We ran HSE on Zn₂SnSeS₃ in Cm and found that its theoretical energy band gap is 2.60 eV.
When La4RuIrAg2 in Pm is calculated with BEEF-vdW, the formation enthalpy is -0.46 eV atom⁻¹.
When Cs₃KAg₂As₂ in Pm is calculated with HSE, the aggregate compressional wave velocity VP is 2.362 km s⁻¹, the polycrystalline shear wave velocity is 1.197 km s⁻¹ and the Debye temperature (elastic) is 120.8 K.
We ran OFR2 on Hf₃TaN₃ in R3m (remark: doubtful: it includes the strain energy of another functional's geometry) and found that its formation enthalpy is -1.47 eV atom⁻¹.
We ran PBEsol+D3 on CsBa₂TlI₆ in R3 and found that its hole effective mass (harmonic mean over directions) is 2.551 m₀.
When L11 PdPt in R-3m is calculated with r2SCAN+D3(BJ)-ATM, the volume is 15.0 Å3/atom.
We ran MACE-MPA-0 (machine-learned potential) on KIrSe₂ in P3̄m1 and found that its G_VRH is 27.26 GPa, its polycrystalline Young's modulus (Hill) is 69.93 GPa, its single-crystal elastic constant C11 is 118.1 GPa, its single-crystal elastic constant C12 is 42.30 GPa, its single-crystal elastic constant C13 is 26.22 GPa and its single-crystal elastic constant C33 is 74.56 GPa.
When In₂Al₃P₂Sb₃ in R3m is calculated with PET-OMat-S (machine-learned potential) (remark: without LO-TO splitting), the highest phonon wavenumber at q = 0 (without LO–TO splitting) is 417 cm-1.
When HfCu₅Al₄ in P4/mmm is calculated with r²SCAN, the average DOS within approximately ±0.2 eV of the Fermi level is 0.354 states/eV per atom.
We ran evGW0@PBEsol on Sr₃CaBr₈ in I4/mmm (+1.5% strain applied along the [001] axis) and found that its theoretical energy band gap is 5.95 eV.
We ran PET-OMat-S (machine-learned potential) on WFe₂ScN in P4/mmm and found that its volume is 12.8 Å3/atom.
We ran r²SCAN on Ca₂InNi₂ in Immm and found that its lowest zone-center optical phonon frequency (negative if imaginary) is 101.0 cm-1.
We ran GAM on Co₂Al₂SnSi in Imma and found that its formation enthalpy is -0.11 eV atom⁻¹.
We ran GAM on Sn₄Zn₂S₃Se₃ in P3m1 and found that its volume is 33.6 Å3/atom.
When Zn₂SnS₄ in I4̄ is calculated with GGA-PBEsol, the B0 is 42 GPa.
When SiSbTe₃ in P2₁/m is calculated with r2SCAN+rVV10 (remark: doubtful), the average DOS within approximately ±0.2 eV of the Fermi level is 0.438 states/eV per atom.
We ran vdW-DF-C09 on BaAuGe₃ in I4mm (same cell size and shape as BaIrGe₃) and found that its average DOS within approximately ±0.2 eV of the Fermi level is 0.222 states/eV per atom.
When Au2CdHfSe2Te2 in Fmm2 is calculated with r²SCAN, the hole effective mass (harmonic mean over directions) is 0.505 m₀.
We ran CAM-B3LYP+SOC on BeZn₃Se₄ in R3m and found that its theoretical smallest direct gap is 5.193 eV.
We ran DFT-LDA on Ca₃Al in Pm3̄m and found that its mean Fermi speed is 2.171 10⁵ m/s, its G_VRH is 10.05 GPa, its polycrystalline Young's modulus (Hill) is 26.87 GPa and its ν_VRH is 0.336.
We ran GGA-PBEsol on LaY4Si2O12 in C2/m and found that its B0 is 167 GPa.
When WZnAl₂ in I4/mmm is calculated with GGA-PBEsol, the average DOS within approximately ±0.2 eV of the Fermi level is 0.084 states/eV per atom, the G_VRH is 115.6 GPa, the polycrystalline Young's modulus (Hill) is 280.5 GPa, the single-crystal elastic constant C11 is 276.1 GPa, the single-crystal elastic constant C12 is 145.2 GPa and the single-crystal elastic constant C13 is 69.39 GPa.
When Ag₂ZnSiSSe₃ in Cm is calculated with PET-OMat-S (machine-learned potential), the lowest zone-center optical phonon frequency (negative if imaginary) is 41.81 cm-1.
We ran HISS on Ag₂Cu₂Al₅In₃ in Fmm2 and found that its volume is 19.1 Å3/atom.
We ran DD-RSH-CAM+SOC on cotunnite HfO2 in Pnma and found that its theoretical energy band gap is 5.85 eV. Measurements on HfO2 (monoclinic, P21/c) find a band gap of 5.7 eV.
When orthorhombic GeSe is calculated with TM, the theoretical energy band gap is 0.91 eV. Measurements on it find a band gap of 1.0 eV (single crystal, optical absorption).
We ran GGA-PBEsol on Al2InP3 in P6322 (-1.2% biaxial strain in the (10-10) plane) and found that its volume is 17.4 Å3/atom.
When Ti₂RhPtGa₂ in P6̄m2 (+0.8% (0001) biaxial strain) is calculated with GGA-PBEsol (remark: without LO-TO splitting), the highest phonon wavenumber at q = 0 (without LO–TO splitting) is 300 cm-1.
When AlYO₃ in R3̄ is calculated with DD-PBE0, the theoretical smallest direct gap is 7.319 eV.
We ran GGA-PBEsol on Ge₅SSe₂Te₂ in R3m and found that its formation enthalpy is -0.18 eV atom⁻¹.
When In₅AlAs₆ in P3m1 (-0.75% strain applied along the [11̄00] axis) is calculated with PET-MAD-S 1.6+D3(BJ) (machine-learned potential), the volume is 27.0 Å3/atom.
We ran r²SCAN on BaPb₂N₂ in P3̄m1 and found that its lowest zone-center optical phonon frequency (negative if imaginary) is 42.79 cm-1.